Calculated properties

PbSiO3 in P2/c / DFT (r2SCAN) / calculated minimum direct energy gap: 3.55 eV
Tl-2212 (Tl2212) / r²SCAN0 / spin contribution to the Cu magnetic moment: 0.71 μ_B
SnGa₂GeS₆ in Fdd2, geometry optimized at the r²SCAN+rVV10 level / HISS / calculated minimum direct energy gap: 2.60 eV
rhombohedral chromium(III) bromide / B3LYP (remark: it relaxed far from the starting structure) / a: 6.533 Å / c-axis length: 30.946 Å [observed: a = 6.302 Å (rhombohedral BiI3-type)]
triclinic disilver dimolybdate / DFT (r2SCAN) (remark: of the electrons alone, at long wavelengths) / refraction index: 2.34 / Δn: 0.243
barite (barium sulphate) / DFT (r2SCAN) / atomic volume: 14.5 Å³/atom [observed: volume 14.46 Å³/atom (diffraction)]
honeycomb lithium iridate / vdW-DF2 / a: 5.451 Å / lattice constant b: 8.660 Å / c-axis length: 5.328 Å / ∠(a, c): 111.50 ° [observed: a = 5.17, b = 8.937, c = 5.123 Å (powder XRD, on the paper's own axes)]
FeBr₂ (ferrous bromide) in P3̄m1 / DFT (r2SCAN) / spin contribution to the Fe magnetic moment: 3.57 μ_B [observed: ordered moment 4.2 μB (for Fe, 4.2 K)]
Mg2GeSe4 in Pnma / r²SCANh / a: 13.481 Å / lattice constant b: 7.841 Å / c-axis length: 6.329 Å
Rh₂Y in Fd3̄m / rVV10 / a: 7.605 Å [observed: a = 7.459 Å (C15 Cu2Mg type)]
Bi2Hg3S2Cl8 in C2/m / revPBE+D3 / atomic volume: 26.5 Å³/atom [observed: volume 26.40 Å³/atom (293 K, diffraction)]
HgBaSe₂ in Pmc2₁ / DFT (PBEsol) / heat of formation: -1.17 eV atom⁻¹